First-principles data

At the PET-OMat-S (machine-learned potential) level, monoclinic NiCdSi2O6 (C2/c, no. 15) shows a lowest optical phonon at the zone centre (negative if imaginary) of 65.68 cm⁻¹.
According to PET-OMat-S (machine-learned potential), tetragonal distrontium rhodate (Sr2RhO4) (I4/mmm, no. 139) (under 9 GPa pressure) has a volume of 13.2 Å³ per atom.
According to r2SCAN, orthorhombic BiNi2AsO6 (Cmcm, no. 63) has a net magnetic moment of 0.00 μB per atom.
At the GFN1-xTB (tight binding) level, monoclinic Mo2W2Se7Te (Cm, no. 8) (remark: doubtful: it relaxed to a cell whose proportions differ from the given one's by over 8%) shows a calculated band gap of 1.03 eV.
According to PET-OMat-S (machine-learned potential), rhombohedral Sn2CuAgNi4 (R-3m, no. 166) has a formation energy of -0.09 eV per atom.
At the BLYP level, monoclinic NbTa2TiO8 (C2/m, no. 12) shows a density of states within about 0.4 eV of the Fermi level of 0.552 states/eV per atom.
According to MACE-MPA-0 (machine-learned potential), tetragonal TiSnPb2O6 (P4/mmm, no. 123) has a bulk modulus of 161 GPa.
According to PET-OMat-S+D3(BJ) (machine-learned potential), tetragonal ZnHgTe2 (P-4m2, no. 115) (-1.5% [110] uniaxial strain) has an energy relative to the unstrained cell of 0.523 meV/atom and a uniaxial stress, positive in tension of -0.370 GPa.
According to PBE, orthorhombic Ta2LiAgO6 (Cmmm, no. 65) (under 4 GPa pressure) has a longest distance from Ta to its first shell of neighbours of 1.996 Å and a change in volume of -2.422 %.
According to r2SCAN+rVV10, wurtzite SnC (P63mc) (started as wurtzite) has a volume of 15.9 Å³ per atom.
At the SevenNet-l3i5 (machine-learned potential) level, hexagonal Pd3Ir (P-6m2, no. 187) shows an elastic constant C44 of 51.35 GPa.
According to r2SCAN, B1 hafnium carbide (-2.4% biaxial strain in (001), no Poisson relaxation) has a density of states within about 0.2 eV of the Fermi level of 0.130 states/eV per atom.
According to PBEsol, Pb2TiTaO6 (P4/mmm) (+1% uniaxial strain along [100]) has a calculated band gap of 0.00 eV.
According to LDA, tetragonal ZrTaCa2O6 (P4/mmm, no. 123) (under 2.5 GPa pressure) has a lattice constant a of 5.653 Å, a lattice constant c of 3.997 Å, a density of 5.828 g/cm³, a mean distance to the nearest neighbour of 2.144 Å and a mean distance from the Zr site to its 6 nearest neighbours of 2.025 Å.
At the B3PW91 level, hexagonal indium monosulfide (InS) (P-6m2, no. 187) (+3% biaxial strain in (0001), no Poisson relaxation) shows a calculated band gap of 1.41 eV. In the lab, unstrained InS (orthorhombic, Pnnm) shows a band gap of 2.11 eV (single crystal, 10 K, optical absorption).
At the optB88-vdW level, AlIn3P4 (P-43m) shows a hole mass (harmonic mean over directions) of 0.220 m_e.
According to PBE, orthorhombic Sn3HfO8 (Pmmm, no. 47) (+1.5% (010) biaxial strain) has a volume of 13.2 Å³ per atom.
At the PBE level, cubic Pt2Li (Fd-3m, no. 227) (remark: doubtful) shows a density of states within about 0.2 eV of the Fermi level of 0.398 states/eV per atom.
At the LDA level, Sn4PtTe10 (P-3m1) shows a calculated band gap of 0.00 eV.
According to PBEsol, CaHgOS (P63mc) has a bulk modulus of 69 GPa.
At the r2SCAN level, CuGaS2 (P4/mmm) (+3% uniaxial strain along [001]) shows a volume of 15.9 Å³ per atom. Experimentally, unstrained CuGaS2 (I-42d) has a volume of 18.75 Å³/atom (diffraction).
According to PET-OMAD-S (machine-learned potential), orthorhombic WTi3Si4 (Pmmm, no. 47) has a volume of 14.3 Å³ per atom.
According to HSE06@PBE, monoclinic NbTaNa2O6 (C2, no. 5) has a calculated band gap of 5.88 eV.
According to PET-OMat-S (machine-learned potential), tetragonal TiCu2Co (P4mm, no. 99) has a volume of 12.6 Å³ per atom.
At the PBE+U level, orthorhombic NiAuF4 (Cmmm, no. 65) shows a net magnetic moment of 0.17 μB per atom.
At the PET-MAD-S 1.6+D3(BJ) (machine-learned potential) level, trigonal GeSSe (P3m1, no. 156) shows a shear modulus (Hill average) of 20.32 GPa, a Young's modulus (Hill average) of 51.95 GPa, an elastic constant C11 of 128.1 GPa, an elastic constant C12 of 54.39 GPa, an elastic constant C13 of 11.81 GPa and an elastic constant C33 of 33.16 GPa.
At the SevenNet-0 (machine-learned potential) level, orthorhombic In4AuNi6Pd (Pmm2, no. 25) (+1.6% biaxial strain in (001), no Poisson relaxation) shows an energy relative to the unstrained cell of 6.434 meV/atom and a mean in-plane stress, positive in tension of 3.741 GPa.
According to RPBE, a sheet of MoSeTe (+3% biaxial strain in its plane) has an energy relative to the unstrained cell of 20.23 meV/atom and a mean in-plane stress, positive in tension of 2.914 N/m.
According to PW91, rhombohedral NbTaLiKO6 (R3, no. 146) has a mean electron effective mass of 0.73 electron masses.
At the PBE level, trigonal AlGa2As3 (P3m1, no. 156) (+0.8% (0001) biaxial strain) shows an energy relative to the unstrained cell of 1.154 meV/atom and a mean in-plane stress, positive in tension of 1.102 GPa.
According to PBEsol, D8m pentatungsten trisilicide (+2% [001] uniaxial strain) has a density of states within about 0.4 eV of the Fermi level of 0.578 states/eV per atom, an energy relative to the unstrained cell of 5.633 meV/atom and a uniaxial stress, positive in tension of 6.128 GPa.
According to PBEsol, hexagonal CdGeSb4P2 (P-6m2, no. 187) (under 3 GPa pressure) has a volume of 22.3 Å³ per atom.